compound  symmetry  theory  calculated Eg [eV]  experimental value
Li2CoInO4  C2/m  HSE  4.49  -
BeGa2Se4  I-4  GGA-PBE  1.69  -
Hg2TeBr6  P1  DD-RSH-CAM with spin-orbit coupling  2.02  -
Na2CaHfF8  I-4  HSE  9.38  -
Rb2SrHfO4  P2/c  DD-r²SCANH with spin-orbit coupling  6.49  -
ZrGeAs  P4/nmm  r²SCAN  0.00  -
Sn3Br2Cl4  Pnma  HSE  3.40  -
CaOsSb  Pnma  HSE  0.00  -
FeGa3O6  Cm  r²SCAN+U  2.84  Ga1.5Fe0.5O3 (alloy, C2/m): band gap 2.78 eV (film, doped, optical transmission)
NaVMoCl6  R3  r²SCAN+U  2.39  -
Ba2BiO3I  P21  HSE  4.65  -
ZnAl2Se2S2  C2  HSE  3.43  -
Hg3SnF6  C2/m  an optimally tuned hybrid with spin-orbit coupling  3.92  -
CuInI2  I4/mcm  HSE  0.69  -
LiWSe2  P-1  r²SCAN  0.88  -
RbAlSb2  Cc  HSE  1.53  -